At the r²SCAN level, K₃Mg₂Mn₄Zn₆P₉ (Cm, No. 8) shows a cell volume per atom of 21 Å3/atom.

At the r²SCAN level, olivine-type BeAl₂O₄ shows a cell volume per atom of 8 Å3/atom. Experiment gives it a volume of 8.14 Å³/atom (diffraction).

According to r²SCAN, ScRu3Ge (P21/m) has a cell volume per atom of 15 Å3/atom.

At the r²SCAN level, CuGa₂Si₂ (P-4m2, No. 115) shows a cell volume per atom of 18 Å3/atom.

According to r²SCAN, FrDy₂AlO₅ (P2₁/c, No. 14) has a cell volume per atom of 18 Å3/atom.

At the r2SCAN+rVV10 level, CuMoS2 (P2/c) shows a cell volume per atom of 16 Å3/atom.

According to r2SCAN+rVV10, LiBiHg₄S₃ (P-43m, No. 215) has a cell volume per atom of 27 Å3/atom.

According to r2SCAN+U, CuFeHf2O6 (P-31m) has a cell volume per atom of 13 Å3/atom.

At the r2SCAN+D4 level, Ge3Sb2Se3 (Pm-3m) shows a cell volume per atom of 24 Å3/atom.

At the HSE06+D3 level, BaSbS₂F (Pnma, No. 62) shows a cell volume per atom of 24 Å3/atom.

At the r²SCAN level, SrSc₃As₃ (P3m1, No. 156) shows a cell volume per atom of 25 Å3/atom.

According to r2SCAN+U, InVO3 (I212121) has a cell volume per atom of 12 Å3/atom.

According to r²SCAN, In2GeO2 (P2/m) has a cell volume per atom of 19 Å3/atom.

According to r²SCAN, CaAg₄MgO₄ (P-1, No. 2) has a cell volume per atom of 15 Å3/atom.

At the r2SCAN+rVV10 level, IrI₂Br₂ (P-1, No. 2) shows a cell volume per atom of 31 Å3/atom.

At the r²SCAN level, Ba₃O₂(O₂) (Pnnm, No. 58) shows a cell volume per atom of 20 Å3/atom.

According to r2SCAN+U, Zn5FeScO8 (R3m) has a cell volume per atom of 12 Å3/atom.

According to r²SCAN, Ge₃N₄ (P2₁/m, No. 11) has a cell volume per atom of 13 Å3/atom.

At the r2SCAN+rVV10 level, La₂WO₅(O₂) (Pbca, No. 61) shows a cell volume per atom of 13 Å3/atom.

At the r²SCAN level, Ti3Ni4P4 (Pm) shows a cell volume per atom of 13 Å3/atom.

According to r²SCAN, CaSn2As2 (R-3m) has a cell volume per atom of 26 Å3/atom.

According to r²SCAN, La₃Si₃Sb (C2/m, No. 12) has a cell volume per atom of 28 Å3/atom.

According to r²SCAN, TaBeB (P-6m2, No. 187) has a cell volume per atom of 10 Å3/atom.

At the r²SCAN level, MgScN (P4/nmm, No. 129) shows a cell volume per atom of 15 Å3/atom.